First-principles data

ZrSSe, isolated sheet, constrained to the MoSSe lattice by GGA-PBE -> calculated VBM–CBM gap 0.0 eV
Ga6P3As2Sb (P1, no. 1) by HSE -> calculated VBM–CBM gap 1.3 eV
Tm4CdHgS8 (F-43m) by MACE-MPA-0 (machine-learned potential) -> V/N 25 A^3/atom
WMo3 (P2/m, no. 10) by r²SCAN -> shortest bond length from W to its first coordination sphere 2.733 angstrom, first-shell W bond distance (max.) 2.739 angstrom
CaMn3Si4O12 (Im-3) by PBE+U -> maximum local spin moment 4.630 Bohr magnetons
NaInO2 (R-3m, no. 166) by GGA-PBEsol -> V/N 12 A^3/atom
NbTa3O8 (C2/m) by SCAN (remark: doubtful: the average over energy may be far from the value at the Fermi level itself, and can even change the other way) -> average DOS within approximately ±0.4 eV of the Fermi level 0.378 states/eV per atom
Ge8Se7Te (C2/m, no. 12) by r²SCAN+rVV10 (remark: doubtful: it includes the strain energy of another functional's geometry) -> formation energy per atom -0.1 eV atom⁻¹
YAl3O6 (R3, no. 146) by MACE-MPA-0 (machine-learned potential) (remark: without LO-TO splitting) -> highest phonon wavenumber at q = 0 (without LO–TO splitting) 735 cm^-1
CdZnGa4O8 (F-43m), -2.4% biaxial strain in the (110) plane by GGA-PBE -> calculated VBM–CBM gap 2.1 eV
NbCr2RuCN (Pm, no. 6), +2% isotropic strain within the (001) plane by GGA-PBEsol -> average DOS within approximately ±0.4 eV of the Fermi level 0.729 states/eV per atom
α-LiGaO2 by GW (G0W0@PBE) -> calculated direct gap Eg,dir 6.332 eV [lab value: LiGaO2 (Pna21): band gap 5.6 eV (powder, optical band gap)]
MgSn5O6 (P3m1, no. 156), constrained to the MgZn5O6 lattice by BLYP -> average DOS within approximately ±0.4 eV of the Fermi level 0.270 states/eV per atom
Ge9Si (I-4m2, no. 119) by PBE+D3(BJ) -> V/N 23 A^3/atom
CaNi5 (P6/mmm), on the lattice of CaZn5 by GGA-PBEsol -> total magnetic moment per atom 0.4 μ_B/atom
MnFePt2 (Pmmm), -0.8% uniaxial strain along [010] by GGA-PBE -> average DOS within approximately ±0.4 eV of the Fermi level 0.637 states/eV per atom, maximum local spin moment 3.573 Bohr magnetons, strain energy 0.577 meV per atom, uniaxial stress σ (positive in tension) -1.375 GPa